Computed values

compound	space group	lab value	theory	result
scandium tantalum oxide (ScTa3O6)	P63/mcm	-	hybrid DFT (HSE06)	computed smallest direct gap 1.75 eV
potassium barium titanium oxide (K2BaTiO4)	Pnma	-	HSE06+D3	computed smallest direct gap 4.17 eV; computed Eg (with SOC) 3.78 eV; density ρ 3.97 g cm⁻³; formation energy ΔEcp relative to the most competing phases 113 meV per atom
AlGeO3	P21/c	-	hybrid DFT (HSE06)	computed smallest direct gap 6.18 eV; density ρ 4.67 g cm⁻³; formation energy ΔEcp relative to the most competing phases 11 meV per atom
MgSr3Si2O8	C2/c	MgSr3Si2O8 (monoclinic P21/a, P21/c): band gap 5.96 eV (powder, diffuse reflectance spectroscopy)	hybrid DFT (HSE06)	computed smallest direct gap 6.58 eV
SOF7B	R3m	-	hybrid DFT (HSE06)	computed smallest direct gap 7.35 eV
Ta2HfON4	Cmcm	-	hybrid DFT (HSE06)	computed smallest direct gap 3.23 eV; computed Eg (with SOC) 2.73 eV
Mg4CdS5	I4/m	-	hybrid DFT (HSE06)	computed smallest direct gap 3.28 eV
PdSn2S6	P-31m	-	HSE06+D3	computed smallest direct gap 1.79 eV; density ρ 4.81 g cm⁻³; formation energy ΔEcp relative to the most competing phases 56 meV per atom
YIn2N3	Cmc21	-	hybrid DFT (HSE06)	computed smallest direct gap 2.27 eV
rubidium silver tantalum telluride (RbAg2TaTe4)	Pna21	-	hybrid DFT (HSE06)	computed smallest direct gap 1.98 eV; computed Eg (with SOC) 1.85 eV
CsZnIn2P3	Ama2	-	hybrid DFT (HSE06)	computed smallest direct gap 1.30 eV
AuSi2AsP2	Cmc21	-	HSEsol	computed smallest direct gap 1.45 eV; computed Eg (with SOC) 1.21 eV; density ρ 5.53 g cm⁻³; formation energy ΔEcp relative to the most competing phases 44 meV per atom
magnesium chromium sulfide (Mg4CrS5)	C2/m	-	hybrid DFT (HSE06)	computed smallest direct gap 1.91 eV
TiPb2PoO6	C2/m	-	hybrid DFT (HSE06)	computed smallest direct gap 2.79 eV; computed Eg (with SOC) 2.09 eV; density ρ 9.11 g cm⁻³; formation energy ΔEcp relative to the most competing phases 107 meV per atom
Mg2GaAl3C4	P-3m1	-	hybrid DFT (HSE06)	computed smallest direct gap 2.73 eV; computed Eg (with SOC) 2.36 eV; density ρ 3.58 g cm⁻³; formation energy ΔEcp relative to the most competing phases 118 meV per atom
TeO2	P42/mnm	TeO2 (alpha-TeO2 (paratellurite), P41212): smallest direct gap 3.79 eV (powder, diffuse reflectance spectroscopy); TeO2 (paratellurite, P41212): density 6 g/cm³ (293 K)	hybrid DFT (HSE06)	computed smallest direct gap 1.09 eV; density ρ 6.18 g cm⁻³
BeTi3B6O16	R3m	-	r²SCAN+U	computed smallest direct gap 3.75 eV
Sc2O2Te	P-3m1	-	hybrid DFT (HSE06)	computed smallest direct gap 1.12 eV
platinum gallium oxide (PtGa2O5)	C2/c	-	hybrid DFT (HSE06)	computed smallest direct gap 3.30 eV; density ρ 8.37 g cm⁻³
Ag2Be7Te8	P-4m2	-	hybrid DFT (HSE06)	computed smallest direct gap 1.85 eV
tin tungsten sulfide (Sn3W4S11)	P-3	-	hybrid DFT (HSE06)	computed smallest direct gap 1.50 eV
V6Ti4TlCsO24	R-3	-	hybrid DFT (HSE06)	computed smallest direct gap 3.70 eV; density ρ 3.69 g cm⁻³; formation energy ΔEcp relative to the most competing phases -6 meV per atom
ZnGeSe3	C222	-	hybrid DFT (HSE06)	computed smallest direct gap 1.69 eV
Ba3WO6	Fm-3m	-	hybrid DFT (HSE06)	computed smallest direct gap 4.13 eV
Hg3W4Mo2Se12	C2/m	-	hybrid DFT (HSE06)	computed smallest direct gap 0.96 eV
KTeO3	Fm-3m	-	hybrid DFT (HSE06)	computed smallest direct gap 2.06 eV
tungsten sulfide (WS2)	P-62c	WS2 (P63/mmc): smallest direct gap 2.0 eV (300 K, A exciton transition energy, exciton binding not added); WS2 (layer-type, P63/mmc): band gap 1.35 eV; WS2 (phase not stated): density 7.5 g/cm³ (hexagonal)	HSE06+D3	computed smallest direct gap 1.77 eV; computed Eg (with SOC) 1.52 eV; density ρ 7.85 g cm⁻³; formation energy ΔEcp relative to the most competing phases 24 meV per atom
Mo2Si2O7	P-31m	-	r²SCAN+U	computed smallest direct gap 4.24 eV
sodium magnesium telluride (Na2Mg3Te4)	Pm	-	DFT (r2SCAN)	computed smallest direct gap 2.76 eV
titanium oxide (Ti2O3)	Pbcn	-	r²SCAN+U	computed smallest direct gap 1.27 eV
Co5Ta2Hf3Li3Ge5	C2	-	hybrid DFT (HSE06)	computed smallest direct gap 1.95 eV
Ti3Po2O10	Pbcn	-	DFT (r2SCAN)	computed smallest direct gap 2.85 eV; computed Eg (with SOC) 2.37 eV